DFT results

ordered Ba0.5Sr0.5RuSi (No. 99)
functional: r²SCAN+rVV10
formation energy: -0.61 eV per atom

langasite-type BTGS
functional: DFT (r2SCAN)
formation energy: -2.91 eV per atom

TiSe2O6 (No. 146)
functional: r²SCAN+rVV10
formation energy: -1.61 eV per atom

PbLiKO2 (No. 12)
functional: r²SCAN+rVV10
formation energy: -1.59 eV per atom

Te0.75Se0.25O3 (R-3c), random alloy
functional: DFT (r2SCAN)
formation energy: -0.73 eV per atom

YNiSb0.257Bi0.743 (No. 216), randomly mixed alloy
functional: DFT (r2SCAN)
formation energy: -0.81 eV per atom

ordered Hf0.8Zr0.2N (No. 87)
functional: DFT (r2SCAN)
formation energy: -1.90 eV per atom

Y2Cu2O5 (Pnma)
functional: DFT (r2SCAN)
formation energy: -2.45 eV per atom
experiment: Y2Cu2O5 (Pna21): formation enthalpy -2210 kJ/mol (powder, 298.15 K)

nickel oxalate (NiC2O4) (No. 14)
functional: r²SCAN+U
formation energy: -1.30 eV per atom
experiment: formation enthalpy -857.1 kJ/mol (National Bureau of Standards tables' recommended value)

alpha-silicon nitride (No. 159)
functional: DFT (r2SCAN)
formation energy: -1.28 eV per atom
experiment: formation enthalpy -828.7 kJ/mol (powder, 298.15 K, fluorine combustion calorimetry)

GaMnLa3S7 (No. 173)
functional: DFT (r2SCAN)
formation energy: -1.97 eV per atom

Au0.75Fe0.25 (No. 229), randomly mixed alloy
functional: DFT (r2SCAN)
remark: The cell didn't keep the structure that is given, since it was strained by 20%, so its values are those of a distorted form
formation energy: 0.06 eV per atom

Ni0.125Mg0.875TiO3 (No. 148), randomly mixed alloy
functional: r²SCAN+U
formation energy: -3.15 eV per atom

α-germanium selenide (No. 62)
functional: r²SCAN+rVV10
formation energy: -0.21 eV per atom
experiment: formation enthalpy -50.3 kJ/mol, or -0.261 eV/atom (298.15 K, fluorine combustion calorimetry)

Ni0.75Co0.25TiO3 (No. 148), randomly mixed alloy
functional: r²SCAN+U
formation energy: -2.49 eV per atom

In0.25Al0.75N (P63mc), random alloy
functional: DFT (r2SCAN)
formation energy: -1.20 eV per atom

Cr0.75Mn0.25Si (P213), random alloy
functional: DFT (r2SCAN)
formation energy: -0.21 eV per atom

GaPdCa2 (No. 160)
functional: r²SCAN+rVV10
formation energy: -0.55 eV per atom

Ti2Sr2Sb2OF2 (No. 139)
functional: DFT (r2SCAN)
formation energy: -2.48 eV per atom

Ta0.75Nb2.25Sn (No. 223), randomly mixed alloy
functional: DFT (r2SCAN)
formation energy: -0.19 eV per atom

Mo6SbS8 (No. 148)
functional: DFT (r2SCAN)
formation energy: -0.70 eV per atom

Cd0.25Mg0.75SiAs2 (I-42d), random alloy
functional: DFT (r2SCAN)
formation energy: -0.37 eV per atom

Cu2Cd0.5Mn0.5SiSe4 (No. 31), randomly mixed alloy
functional: DFT (r2SCAN)
formation energy: -0.49 eV per atom

Ga0.938Mo0.062N (No. 186), randomly mixed alloy
functional: DFT (r2SCAN)
formation energy: -0.57 eV per atom